First-principles data

Q: What does r²SCAN give for Fe3CoGa (#166)?
A: The maximum local magnetic moment is 2.94 μ_B, the magnetisation μ_0M is 1.82 T, the absolute DOS spin polarization at E_F is 42 % and the E(lowest non-FM order) − E(FM) is 88 meV per magnetic atom.

Q: What does r²SCAN give for Co5Al4Si (#123) (remark: the magnetic order is undecided)?
A: The maximum local magnetic moment is 0.73 μ_B, the magnetisation μ_0M is 0.18 T, the absolute DOS spin polarization at E_F is 60 % and the E(lowest non-FM order) − E(FM) is 1 meV per magnetic atom.

Q: What does HSE give for BaFe2(SeO3)4 (#13)?
A: The maximum local magnetic moment is 4.06 μ_B, the magnetisation μ_0M is 0.00 T and the E(lowest non-FM order) − E(FM) is -11 meV per magnetic atom.

Q: What does r²SCAN give for TaCo3 (R-3m)?
A: The maximum local magnetic moment is 0.99 μ_B, the magnetisation μ_0M is 0.46 T, the absolute DOS spin polarization at E_F is 91 % and the E(lowest non-FM order) − E(FM) is 14 meV per magnetic atom.

Task: estimate the r2SCAN+rVV10 result for RuC4O4F6 (P-1) (remark: the magnetic order is undecided).
Answer: maximum local magnetic moment 0.75 μ_B, magnetisation μ_0M 0.06 T and E(lowest non-FM order) − E(FM) 0.0 meV per magnetic atom

Task: estimate the r2SCAN+U result for CaCoF5 (#15).
Answer: maximum local magnetic moment 3.11 μ_B, magnetisation μ_0M 0.00 T and E(lowest non-FM order) − E(FM) -30 meV per magnetic atom

In experiments on TbFeO3 (Pnma), the ordered moment is 8.6 μB (for Tb, 1.5 K) and the saturation magnetisation is 0.0137 T (orthoferrite, weak net moment of canted antiferromagnet).
Task: estimate the r²SCAN result for orthoferrite TbFeO3 (remark: 4f moments left out).
Answer: maximum local magnetic moment 3.80 μ_B, magnetisation μ_0M 0.00 T and E(lowest non-FM order) − E(FM) -283 meV per magnetic atom

Q: What does r²SCAN give for MnFeAl (P63/mmc)?
A: The maximum local magnetic moment is 3.48 μ_B, the magnetisation μ_0M is 1.73 T, the absolute DOS spin polarization at E_F is 41 % and the E(lowest non-FM order) − E(FM) is 27 meV per magnetic atom.

Measurements on LiMnO2 (Pmmn) find an ordered moment of 3.69 μB (for Mn, 11 K, neutron powder diffraction).
Task: estimate the PBE0 result for orthorhombic lithium manganese dioxide.
Answer: maximum local magnetic moment 3.24 μ_B, magnetisation μ_0M 0.00 T and E(lowest non-FM order) − E(FM) -93 meV per magnetic atom

Task: estimate the r²SCAN result for Rb2Mn3S4 (#72).
Answer: maximum local magnetic moment 4.10 μ_B, magnetisation μ_0M 0.00 T and E(lowest non-FM order) − E(FM) -298 meV per magnetic atom

Task: estimate the r²SCAN result for CaNi5 (#191).
Answer: maximum local magnetic moment 0.62 μ_B, magnetisation μ_0M 0.38 T, absolute DOS spin polarization at E_F 69 % and E(lowest non-FM order) − E(FM) 30 meV per magnetic atom

Task: estimate the r²SCAN result for C14 Nb2Co3Si (remark: the magnetic order is undecided).
Answer: maximum local magnetic moment 0.59 μ_B, magnetisation μ_0M 0.00 T, absolute DOS spin polarization at E_F 0.00 % and E(lowest non-FM order) − E(FM) -3 meV per magnetic atom

Q: What does r²SCAN give for Heusler LiNi2Ge (remark: the magnetic order is undecided)?
A: The maximum local magnetic moment is 0.12 μ_B, the magnetisation μ_0M is 0.06 T, the absolute DOS spin polarization at E_F is 24 % and the E(lowest non-FM order) − E(FM) is 0.0 meV per magnetic atom.

Q: What does r²SCAN give for Sr2BiIrO6 (#148)?
A: The maximum local magnetic moment is 0.81 μ_B, the magnetisation μ_0M is 0.00 T and the E(lowest non-FM order) − E(FM) is -20 meV per magnetic atom.

In experiments on Cr2S3 (R-3), the ordered moment is 1.36 μB (β, for Cr, 4.2 K, Cr II site).
Task: estimate the r²SCAN result for rhombohedral Cr2S3 (R-3) (remark: the magnetic order is undecided).
Answer: maximum local magnetic moment 2.65 μ_B, magnetisation μ_0M 0.00 T and E(lowest non-FM order) − E(FM) -19 meV per magnetic atom

Task: estimate the r2SCAN+U result for Cu2Mg(PO4)2 (#2).
Answer: maximum local magnetic moment 0.74 μ_B, magnetisation μ_0M 0.00 T and E(lowest non-FM order) − E(FM) -10 meV per magnetic atom